orthorhombic manganese(II) selenate (MnSeO4) (space group Ama2); rev-vdW-DF2; volume: 13.0 Å^3/atom; vs observed: MnSeO4 (Pnma): volume = 13.39 Å³/atom (diffraction)
orthorhombic NbW2Mo2 (space group Fmmm); DFT-PBEsol; average DOS within approximately ±0.2 eV of the Fermi level: 0.488 states/eV per atom
fluorite-type AuIn2; DFT (LDA); average DOS within approximately ±0.2 eV of the Fermi level: 0.341 states/eV per atom; G_VRH: 22.92 GPa; isotropic Young's modulus in the Voigt–Reuss–Hill (VRH) scheme: 62.70 GPa; C11: 104.0 GPa; C12: 66.33 GPa; C44: 26.13 GPa
ilmenite-type MnGeO3 (space group R-3); DFT-r2SCAN; theoretical Eg: 2.01 eV